LDA run on PdNa2H6 [Fm-3m, cubic] finished: mean electronic relative permittivity = 3.651, long-wavelength refractive index (mean over directions) = 1.911, birefringence (extraordinary less ordinary index) = 0.000
PBEsol run on NaCl [P42/mnm, tetragonal] finished: mean electronic relative permittivity = 2.065, long-wavelength refractive index (mean over directions) = 1.437, birefringence (extraordinary less ordinary index) = -0.001; vs measured: NaCl (Fm-3m): electronic permittivity = 2.34, refractive index = 1.55 (average index)
PBEsol run on ordered ZnSe0.75Te0.25 [Cm, monoclinic] (remark: doubtful) finished: mean electronic relative permittivity = 7.785, long-wavelength refractive index (mean over directions) = 2.790
PBEsol run on InCl [Cmcm] (remark: doubtful) finished: mean electronic relative permittivity = 7.330, long-wavelength refractive index (mean over directions) = 2.707
GAM run on TeAsCl [P63mc, hexagonal] finished: mean electronic relative permittivity = 10.48, long-wavelength refractive index (mean over directions) = 3.237
PBEsol run on Cu2AgPS4 [Pmn21, orthorhombic] (remark: doubtful) finished: mean electronic relative permittivity = 9.369, long-wavelength refractive index (mean over directions) = 3.061
r2SCAN run on Ag2KCs3As2 [Pm, monoclinic] (remark: doubtful) finished: mean electronic relative permittivity = 6.174, long-wavelength refractive index (mean over directions) = 2.485
HLE16 run on Cs4SeTe [R-3m] finished: mean electronic relative permittivity = 2.839, long-wavelength refractive index (mean over directions) = 1.685, birefringence (extraordinary less ordinary index) = 0.003